Calculated properties

Al₂Ir₂Si (P3̄m1)
functional: r2SCAN
ΔEf: -0.8 eV per atom

BiSbSe₂Te (R3m)
functional: r²SCAN+rVV10
ΔEf: -0.3 eV per atom

scandium phosphide (F4̄3m)
functional: r2SCAN
ΔEf: -1.2 eV per atom
measured: ScP (Fm-3m): formation enthalpy = -343 kJ/mol (298 K, Knudsen effusion at 1767-2209 K)

N₃TaZr (Pnma)
functional: HSE06
ΔEf: -1.3 eV per atom

AlHf₄N₂ (Cmcm)
functional: r²SCAN+rVV10
ΔEf: -1.3 eV per atom

NiRh₂Zn (Fm3̄m)
functional: r2SCAN
ΔEf: -0.2 eV per atom

C₂NTaTcW (Pmm2)
functional: r2SCAN
ΔEf: -0.5 eV per atom

Mg₄N₅O₄Ti₆ (Cmmm)
functional: r2SCAN
ΔEf: -2.2 eV per atom